Computed values

| crystal | space group | system | theory | cell volume per atom [Å³/atom] | experimental value |
|---|---|---|---|---|---|
| tetragonal AlGaPAs | P$\bar{4}$m2, No. 115 | (2,2) superlattice | MACE-MPA-0 (machine-learned potential) | 22.1 | - |
| ScAg2Al | Fm-3m | - | PET-OMAD-S (machine-learned potential) | 17.2 | volume 17.68 Å³/atom (diffraction) |
| tetragonal AgAu | P4/nmm, No. 129 | (2,2) superlattice | EAM (force field) | 17.0 | - |
| wurtzite GaN | P63mc | - | SevenNet-0+D3(BJ) (machine-learned potential) | 11.5 | volume 11.52 Å³/atom (diffraction) |
| monoclinic CdHg$_2$Zn$_3$Se$_6$ | Cm, No. 8 | - | MACE-MPA-0 (machine-learned potential) | 27.1 | - |
| monoclinic HfZrS$_2$SeTe | Cm, No. 8 | (1,1) superlattice | rev-vdW-DF2 | 25.0 | - |
| monoclinic AlInPBr | Pm, No. 6 | (4,4) superlattice | PBEsol | 24.9 | - |
| ZrSnS4 | P3m1 | - | PET-OMat-S+D3(BJ) (machine-learned potential) | 22.4 | - |